Compound & Space group & Case & Theory & Remark & Result & measured \\
\hline
YAlN$_{2}$ & P-4m2 & - & GGA-PBEsol & - & static dielectric constant 11.9 & - \\
ZrTi$_{2}$TaVN$_{5}$ & Imm2 & [001] axis strained uniaxially by -3% & r²SCAN & - & magnetic moment per atom 0.18 μ_B/atom & - \\
GeSiO$_{4}$ & P2 & [001] axis strained uniaxially by -0.5% & PET-OMAD-S (machine-learned potential) & - & cell volume per atom 13.2 Å³/atom & - \\
Cs$_{2}$CuScCl$_{6}$ & P-3m1 & - & PET-OMat-S (machine-learned potential) & - & E$_{f}$ -1.95 eV atom⁻¹ & - \\
SbBN$_{2}$ & P3m1 & - & GGA-PBEsol & - & electronic density of states near the Fermi level (within about 0.2 eV) 0.230 states/eV per atom; ⟨v$_{F}$⟩ 4.536 10⁵ m/s & - \\
HfNb$_{5}$C$_{5}$ & Cm & - & PET-OMat-S (machine-learned potential) & - & cell volume per atom 12.6 Å³/atom & - \\
Mg$_{2}$GeO$_{4}$ & P-3m1 & +1% biaxial strain parallel to (0001), zero out-of-plane strain & GGA-PBE & without LO-TO splitting & highest-frequency Γ mode without LO–TO splitting 739 cm^-1 & unstrained Mg2GeO4 (Fd-3m): highest zone-centre phonon = 777 cm⁻¹ (powder, Raman) \\
MgCu$_{2}$O$_{3}$ & P3m1 & - & GGA-PBE & - & cell volume per atom 11.9 Å³/atom & MgCu2O3 (Pmmn): volume = 9.94 Å³/atom (diffraction) \\